When alpha-lead monoxide is calculated with r²SCAN+rVV10 (remark: without LO-TO splitting), the highest zone-center phonon is 421 cm-1.
When TiNiCuCd (space group P4mm) is calculated with MACE-MPA-0 (machine-learned potential) (remark: without LO-TO splitting), the highest zone-center phonon is 232 cm-1.
When Al2AsP (space group P3m1) is calculated with PBEsol (remark: without LO-TO splitting), the highest zone-center phonon is 413 cm-1.
When Cu2AuSn (space group Fm-3m) is calculated with PET-OMat-S (machine-learned potential) (remark: without LO-TO splitting), the highest zone-center phonon is 150 cm-1.
We ran PBE on InGa2Al2Sb5 (space group R3m) (remark: without LO-TO splitting) and found that its highest zone-center phonon is 310 cm-1.
When lithium-intercalated graphite (LiC6) (+3% equibiaxial strain in (0001), other strain components zero) is calculated with GFN1-xTB (tight binding) (remark: without LO-TO splitting), the highest zone-center phonon is 1188 cm-1. Measurements on unstrained LiC6 (P6/mmm) find a highest zone-centre phonon of 1595 cm⁻¹ (Raman).
When Au2In (space group I4/mmm) is calculated with MACE-MPA-0 (machine-learned potential) (remark: without LO-TO splitting), the highest zone-center phonon is 140 cm-1.
When Cd6SSe2Te3 (space group C2/m) is calculated with PET-OMat-S (machine-learned potential) (remark: without LO-TO splitting), the highest zone-center phonon is 159 cm-1.
We ran rigid-ion Morse (force field) on SnSiO4 (space group Cmmm) (+1% biaxial strain in the (010) plane, other dimensions held) (remark: without LO-TO splitting) and found that its highest zone-center phonon is 915 cm-1.
When Al5InN6 (space group P31m) (biaxially strained by +3% in the (0001) plane) is calculated with r²SCAN+D3(BJ)-ATM (remark: without LO-TO splitting), the highest zone-center phonon is 737 cm-1.
We ran PBE on a freestanding sheet of GeO (germanium(II) oxide) (lattice fixed to that of NiO) (remark: without LO-TO splitting) and found that its highest zone-center phonon is 484 cm-1.
When TiPtSi (space group Pnma) (lattice fixed to that of ZrPtSi) is calculated with PBE (remark: doubtful: differences from other cells or methods may come from unequal k-meshes, smearings or other settings; without LO-TO splitting), the highest zone-center phonon is 362 cm-1.